Simulation summary

Task: estimate the DFT-r2SCAN result for RaSi [Cmcm].
Answer: volume 34.0 Å^3/atom

Task: estimate the r²SCAN+rVV10 result for NaSi3BO8 [P-1].
Answer: volume 11.1 Å^3/atom
In experiments on it, the volume is 11.33 Å³/atom (diffraction).